Q: What does rigid-ion Morse (force field) give for Sr2TiSnO6 in P4/mmm (at 2.5 GPa)?
A: The volume is 12.6 Å³/atom.

Q: What does PBE give for TiPt2NiSi4 in Pm, #6 (+1% uniaxial deformation along [010])?
A: The volume is 14.8 Å³/atom.

Task: estimate the PBEsol result for Ta2Nb3VN6 in P3m1 (+3% uniaxial strain along [1-100]).
Answer: volume 10.5 Å³/atom

Task: estimate the LDA result for Sb4Se3S3 in Pmn21, #31 ((010) plane strained biaxially by -1.6%).
Answer: volume 24.4 Å³/atom

Task: estimate the PBE+U result for TbGdPt2Si4 in Immm, #71.
Answer: volume 18.3 Å³/atom

Task: estimate the PET-OMat-S (machine-learned potential) result for Li2FeP2S6 in P312, #149.
Answer: volume 19.0 Å³/atom

Task: estimate the PBE+D3(BJ) result for Al2B2N3As in R3m, #160 (at 3 GPa).
Answer: volume 9.9 Å³/atom

Experiment gives unstrained CuGaO2 (R-3m) a volume of 11.32 Å³/atom (diffraction).
Q: What does rev-vdW-DF2 give for CuGaO2 in Cmc21, #36 (+0.8% uniaxial deformation along [001])?
A: The volume is 11.8 Å³/atom.